{"compound": "InWZr2", "space_group": "P4/mmm", "method": "DFT (r2SCAN)", "calculated band gap E_g [eV]": 0.0}
{"compound": "AlB4N5", "space_group": "I-4m2", "system": "pressure: 5 GPa", "method": "DFT (PBEsol)", "volume [Å³/atom]": 7}
{"compound": "L10 PdCo", "method": "mBEEF", "remark": "not the ground state", "net magnetic moment μ [μB/atom]": 0.0, "experimental value": "PdCo (alloy, Fm-3m): saturation moment per atom = 1.165 μB (magnetic induction)"}
{"compound": "VCo3Te4", "space_group": "P-43m", "method": "PET-OMat-S (machine-learned potential)", "G_H [GPa]": 8.00, "Hill Young's modulus E_H [GPa]": 22.16, "elastic stiffness coefficient c11 [GPa]": 44.67, "elastic stiffness coefficient c12 [GPa]": 25.55, "elastic stiffness coefficient c44 [GPa]": 7.11, "Hill-averaged Poisson ratio": 0.384}
{"compound": "GeS2", "space_group": "P4_2/nmc", "system": "applied [100]–[001] shear of +2.4%", "method": "mTASK", "calculated minimum vertical band gap [eV]": 2.788}
{"compound": "AlIrTiMg", "space_group": "F-43m", "system": "biaxial ε_∥ = +2.4%, (001) plane", "method": "DFT (r2SCAN)", "E_strained − E_unstrained [meV/atom]": 9.623, "mean in-plane stress σ_∥ (positive = tensile) [GPa]": 4.392}
{"compound": "Zn2Cd6SSe7", "space_group": "P3m1", "system": "biaxial ε_∥ = +1.5%, (0001) plane", "method": "Stillinger-Weber (force field)", "E_strained − E_unstrained [meV/atom]": 4.456, "mean in-plane stress σ_∥ (positive = tensile) [GPa]": 1.800}
{"compound": "RuZrHf2N4", "space_group": "P4mm", "method": "rVV10", "remark": "doubtful: it includes the strain energy of another functional's geometry", "E_f [eV per atom]": -1.2}